compound	symmetry	theory	shear modulus [GPa]	elastic modulus (E) [GPa]	experimental value
Rh$_4$SbTe$_3$	No. 187	r2SCAN meta-GGA	46	123	-
RhMgLiH$_6$	No. 216	r2SCAN meta-GGA	42	102	-
cubic calcium zirconium hexafluoride	No. 225	r2SCAN meta-GGA	24	64	-
Pd$_{16}$Ni$_2$B$_3$	No. 12	r2SCAN meta-GGA	45	124	-
CoMnTe	F-43m	r2SCAN meta-GGA	56	145	-
TcMo$_2$B$_2$	No. 65	r2SCAN meta-GGA	194	484	-
Al$_5$Be$_{20}$Ni$_2$Mn$_3$	No. 119	r2SCAN meta-GGA	145.9	320	-
Tb2FeGa8	P4/mmm	r2SCAN meta-GGA	52	127	-
Be$_3$ZnSe$_4$	No. 215	r2SCAN meta-GGA	47	117	-
mercuric phosphide	No. 166	r2SCAN+rVV10	5	14	-
MnCu$_3$O$_4$	No. 12	r2SCAN+U	44	119	-
GaCuNiSc	No. 216	r2SCAN meta-GGA	40	110	-
Mg3MnVO5	Cm	r2SCAN+U	112	274	-
MnVI4	Fdd2	r2SCAN+U+rVV10	18	45	-
CaSO4	P3121	r2SCAN meta-GGA	36	90	CaSO4 (Cmcm): shear modulus = 29.3 GPa (295 K, Voigt-Reuss-Hill average of measured elastic constants); CaSO4 (anhydrite, Cmcm): Young's modulus = 87 GPa
TiV2C3	C2/m	r2SCAN meta-GGA	220	531	-